When Ga3Rh2Mg2 in C2/m is calculated with SevenNet-l3i5 (machine-learned potential) (remark: doubtful: it relaxed to a cell whose proportions differ from the given one's by over 8%), the volume is 17 Å^3/atom.
We ran r2SCAN meta-GGA on Ni2AgSn in Ama2 (at 2 GPa) and found that its volume is 14 Å^3/atom.
We ran rev-vdW-DF2 on HgN6 in P2_1/c and found that its volume is 17 Å^3/atom.
We ran rev-vdW-DF2 on C6Br3F3 in C2/c and found that its volume is 17 Å^3/atom.
When Co4Fe3Si in Cmmm is calculated with MACE-MPA-0 (machine-learned potential), the volume is 11 Å^3/atom.
When HfCu2Cs2Se4 in P2 (C222 order with 50% unlike pairs) is calculated with HSE06 hybrid DFT, the volume is 29 Å^3/atom.
We ran MACE-MPA-0+D3(BJ) (machine-learned potential) on Os2Sb2TeS in P-1 and found that its volume is 20 Å^3/atom.
We ran TM on MgSc2Fe in P4/mmm and found that its volume is 19 Å^3/atom.
When CdIr2Nd in Pmma is calculated with r2SCAN meta-GGA, the volume is 21 Å^3/atom.
When Ni5Mn in Cmmm is calculated with DFT (PBEsol), the volume is 11 Å^3/atom.
When ZrIrCuIn in F-43m is calculated with vdW-DF-C09, the volume is 17 Å^3/atom.
We ran MACE-MPA-0 (machine-learned potential) on Ga2Al4AsBi5 in P3m1 (+1% biaxial strain in the (11-20) plane) and found that its volume is 32 Å^3/atom.
When CrCo2 in Cm is calculated with MACE-MPA-0 (machine-learned potential), the volume is 11 Å^3/atom.
When Pt2Te3 (R-3m) is measured, the volume is 23.54 Å³/atom (diffraction). We ran PET-OMat-S (machine-learned potential) on Pt2Te3 in R-3m and found that its volume is 25 Å^3/atom.
When Ca2MgPt4Ge3 in P-4m2 is calculated with HISS, the volume is 19 Å^3/atom.
We ran PET-OMat-S+D3(BJ) (machine-learned potential) on Ti5Pt3Ni2Ge5 in C2 (at 10 GPa) and found that its volume is 15 Å^3/atom.